Calculated properties

formula	space group	case	theory	remark	result	expt.
1T-SnSSe	-	at 1 gigapascals	PBE+D3(BJ)	-	lattice parameter along the a axis 3.740 Å; unit-cell parameter c 5.771 Å; ρ 5.456 g cm⁻³; nearest-neighbor distance averaged over all atoms 2.636 Å; smallest first-neighbour distance of selenium 2.693 Å; first-shell Se bond distance (max.) 2.693 Å	-
Ca2SSe	P-6m2, #187	-	HSE06	-	computed min. direct gap 3.767 eV	-
Mn2FeCo3Ni6	Pmm2, #25	-	PBE	-	average DOS within approximately ±0.4 eV of the Fermi level 1.075 states/eV per atom; electron spin polarization in an energy window around EF -17.63 %; maximum local spin moment 3.059 Bohr magnetons	-
MnFe2Co	C2/m, #12	uniaxial [100] strain of -3.6%, laterally clamped	PBE	doubtful	total energy per atom referenced to zero strain 17.08 meV per atom	-
Fe6SnGe2Si3	P3m1, #156	+2.4% axial strain in the [0001] direction	PBEsol	-	⟨ε⊥⟩ -0.525 %	-
GaAl2BAs4	P3m1, #156	-	PET-MAD-S 1.6 (machine-learned potential)	-	C44 41.45 GPa	-
Co2CrGa	Fm-3m	-	LDA	-	magnetic moment per atom 0.75 μB per atom	saturation moment per atom = 0.7525 μB
HfZrN2	P4/mmm	-0.8% biaxial strain in the (001) plane	PBE	without LO-TO splitting	ω_max(Γ) 509 cm⁻¹	-